According to r²SCAN, PtRhLaGeSi (P4/nmm, #129) has a density of 9.68 g/cm³, an energy above competing phases of -17 meV/atom, a cohesive energy of 5.83 eV/atom and a states at Fermi level of 0.37 per eV per atom. At the DD-r²SCANH with spin-orbit coupling level, I-Cu2WS4 (I-42m) shows a calculated band gap of 2.6 eV. Measurements on it find an optical gap of 2.1 eV (roughly, at an unstated temperature, by diffuse reflectance, on a powder). According to r²SCAN+rVV10, RbLiSiP2 (P21/c) has a density of 2.72 g/cm³, an energy above competing phases of 49 meV/atom and a cohesive energy of 3.49 eV/atom. According to r²SCAN+U, orthorhombic LaTiO3 (Pnma) has a largest atomic moment of 0.65 μB, a magnetisation of 0.00 T and a lead of parallel spins over the best other order of -6 meV per magnetic atom. In the lab, it shows an ordered moment of 0.46 μB (orthorhombically distorted perovskite, for Ti, neutron scattering). In the lab, LaTiO3 (phase not stated) shows a saturation moment per atom of 0.0014 μB (polycrystal, 4.2 K, weak ferromagnet, approximate value). According to r²SCAN, BaMnBiF (P4/nmm) has an energy of formation of -2.0 eV/atom. At the GGA-PBE level, Mg2Hf2Ta2O11 (C2/m) (no spin) shows a density of 6.90 g/cm³ and a cohesive energy of 6.96 eV/atom. According to r²SCAN, BaPd2GeAs (I4/mmm) has a density of 7.84 g/cm³, an energy above competing phases of 53 meV/atom, a cohesive energy of 4.18 eV/atom and a states at Fermi level of 0.38 per eV per atom. At the r²SCAN level, MnRuAs (Pnma) shows a volume of 15 Å³/atom. Experimentally, MnRuAs (P-62m) has a volume of 14.76 Å³/atom (diffraction). At the r²SCAN level, trigonal Cr2NaK3O8 shows a volume of 16 Å³/atom. In experiments on Cr2NaK3O8 (P-3m1), the volume is 15.96 Å³/atom (diffraction). At the r²SCAN level, NbSi (Cmcm, #63) shows a volume of 15 Å³/atom. At the HSE level, WCuKS4 (I-4, #82) shows a calculated least direct gap of 2.90 eV. According to r²SCAN, PtRh4NiMg2B2 (P4/mbm, #127) has an energy of formation of -0.5 eV/atom. At the GGA-PBE level, cerium fluorosulfide (P4/nmm, #129) shows a net moment of 0.3 μB/atom. According to r²SCAN+rVV10, PbMn2O3(CO3) (P-1) has a net moment of 0.2 μB/atom. At the HSE level, CuAcSe2 (P21/c, #14) shows a calculated least direct gap of 1.77 eV. According to r²SCAN+rVV10, Rb8O3 (Pm-3m, #221) has an energy of formation of -0.8 eV/atom. According to r²SCAN, Fe3CoO6 (Cm, #8) has a density of 4.98 g/cm³, an energy above competing phases of 62 meV/atom and a cohesive energy of 5.11 eV/atom. At the GGA-PBE level, ZnMn3 (Pm-3n, #223) shows a volume of 12 Å³/atom. At the r²SCAN level, Th4Ce4La3 (I4/mmm, #139) shows a net moment of 0.0 μB/atom. According to r²SCAN, PdMgSc (P-62m, #189) has an energy of formation of -0.6 eV/atom. At the r²SCAN+rVV10 with independent particles and HSE06's gap, where absorption reaches 1 per μm level, rubidium tribromide (I4/mcm, #140) (gap: HSE06, wavelength: 589, thickness: 500) shows a photon energy at which absorption reaches 1 per μm of 2.98 eV. At the r²SCAN level, Ni6Co11Lu2 (R-3m, #166) shows a volume of 12 Å³/atom. At the HSEsol level, tetragonal cesium lead bromide shows a net moment of 0.0 μB/atom. At the r²SCAN linear response, Monte Carlo level, K2Ca3Cu2O10C2 (Cmce, #64) shows a Néel temperature by linear response of 226 K.